Computed values

tetragonal Sc$_{4}$Ge$_{2}$O (100) [I4/mmm, No. 139], 8.3 Å film | DFT-HSE06 | computed energy gap 0.00 eV
trigonal IrScBaO$_{6}$ (11$\bar{2}$0) [P312, No. 149], 5.3 Å film | r²SCAN+rVV10 | computed minimum direct band gap 1.036 eV
tetragonal NiRh$_{2}$Ta [P4/mmm, No. 123], V$_{Rh}^{0}$ center, 32-atom cell, from the pure elements | SevenNet-0 (machine-learned potential) | energy of formation 2.08 eV
tetragonal Rh$_{5}$Sc$_{2}$P$_{2}$ [P4/mmm, No. 123], B$_{i}^{0}$ center, 36-atom cell | vdW-DF3-opt1 | electronic density of states near the Fermi level (within about 0.4 eV) 0.485 states/eV per atom
Sr3SiO [Pnma] | DFT-HSE06 | cell parameter a 7.135 Å | lattice constant b 10.09 Å | lattice constant c 7.117 Å | ρ 3.981 g/cm³ | mean distance to the closest neighbouring atom 2.682 Å | smallest interatomic separation 2.555 Å; vs measured: a = 7.12, b = 10.07, c = 7.12 Å (powder X-ray diffraction, on the paper's own axes)
tetragonal ordered Cs$_{0.5}$Rb$_{0.5}$MgP [P4mm, No. 99] | DFT-HSE06 | computed energy gap 2.21 eV
tetragonal AlFe$_{2}$Cr [P4/mmm, No. 123] | DFT-PBEsol | cell parameter a 2.763 Å | lattice constant c 5.716 Å | ρ 7.254 g/cm³ | mean distance to the closest neighbouring atom 2.407 Å | smallest interatomic separation 2.392 Å
BeHg4Te5 [Cm], (010) surface, 8.9 Å film | DFT-r2SCAN | surface energy 0.14 J/m2